Calculated properties

Task: estimate the GGA-PBE result for Si8C7Ge (Pm) (+2% biaxial strain in the (100) plane).
Answer: volume per atom 12 Å³/atom

Q: What does MACE-MPA-0 (machine-learned potential) give for tetragonal Ca2BiTaO6 (I4/m) (at 8 GPa)?
A: The volume per atom is 14 Å³/atom.

Task: estimate the GGA-PBE result for monoclinic ordered Hf0.5Ti0.5O2 (Cm) (+2% uniaxial strain along [010]).
Answer: volume per atom 14 Å³/atom

Task: estimate the GGA-PBEsol result for rhombohedral NiCu2Al (R-3m).
Answer: volume per atom 12 Å³/atom

Task: estimate the LDA result for tetragonal YOCl (P4/nmm).
Answer: volume per atom 16 Å³/atom
Measurements on YOCl (P4/nmm) find a volume of 16.75 Å³/atom (diffraction).

Task: estimate the Tersoff (force field) result for rhombohedral ordered Ge0.9Si0.1 (R3m) (-2% uniaxial strain along [11-20]).
Answer: volume per atom 22 Å³/atom

Q: What does GGA-PBE give for TaZn2 (P63/mmc) (-1% biaxial strain in the (0001) plane)?
A: The volume per atom is 15 Å³/atom.

Task: estimate the GGA-PBE result for Al3InAs4 (P-43m) (-1% uniaxial strain along [110]).
Answer: volume per atom 25 Å³/atom